{"compound": "Ge₂PBr", "space_group": "Pmn2₁", "method": "r2SCAN meta-GGA", "theoretical band gap [eV]": 1.28}
{"compound": "TiS", "system": "(11-20) film, about 8 Å thick, with Se for the outermost S", "method": "BLYP", "theoretical band gap [eV]": 0.00}
{"compound": "Ti₂SiGe", "space_group": "P2/m", "method": "r2SCAN meta-GGA", "theoretical band gap [eV]": 0.00}
{"compound": "In₅AlP₂As₃Sb", "space_group": "Cm", "method": "DFT (PBE)", "theoretical band gap [eV]": 0.00}
{"compound": "Ga2AlP2As", "space_group": "Cm", "system": "(010) surface, 5.9 Å film", "method": "DFT (PBEsol)", "theoretical band gap [eV]": 0.28}
{"compound": "rutile (titanium(IV) oxide)", "system": "(001) facet, film 14.6 angstroms in thickness", "method": "HSE06 hybrid DFT", "theoretical band gap [eV]": 3.81, "lab value": "bulk TiO2 (rutile, P42/mnm): band gap 3.0 eV"}
{"compound": "Zn₃MgO₄", "space_group": "Cmc2₁", "method": "HSE06@PBE", "theoretical band gap [eV]": 3.14, "lab value": "Zn3MgO4 (alloy, P63mc): band gap 3.83 eV (film, optical absorption)"}
{"compound": "NbTaSc₆O₁₄", "space_group": "C2", "method": "DFT (PBE)", "theoretical band gap [eV]": 3.10}
{"compound": "ZrO2", "space_group": "P42/nmc", "system": "(100) surface, 7.2 Å film", "method": "PBE0@PBE", "theoretical band gap [eV]": 6.07, "lab value": "bulk ZrO2 (tetragonal, P42/nmc): band gap 5.8 eV"}
{"compound": "CdZnSnO4", "space_group": "Imma", "method": "DFT (PBE)", "theoretical band gap [eV]": 0.54}
{"compound": "Pb₂Sn₂Si₄C₅Ge₃", "space_group": "Pm", "method": "DFT (PBEsol)", "theoretical band gap [eV]": 0.00}
{"compound": "aluminum orthoniobate (AlNbO₄)", "space_group": "Pbcn", "system": "(010) facet, film 16.9 angstroms in thickness", "method": "HSE06@PBE", "theoretical band gap [eV]": 4.66}
{"compound": "NbW2Mo2", "space_group": "C2/m", "method": "DFT (PBE)", "theoretical band gap [eV]": 0.00}
{"compound": "Ta₂TiHfO₈", "space_group": "I4/mmm", "method": "DFT-LDA", "theoretical band gap [eV]": 0.00}
{"compound": "SnSi", "space_group": "P1", "method": "DFT-LDA", "theoretical band gap [eV]": 0.00}
{"compound": "stishovite (silicon(IV) oxide)", "space_group": "P4₂/mnm", "system": "(110) facet, film 14.8 angstroms in thickness", "method": "r2SCAN meta-GGA", "theoretical band gap [eV]": 4.71, "lab value": "bulk SiO2 (P42/mnm): optical gap 8.75 eV (single crystal, 290 K, optical absorption threshold)"}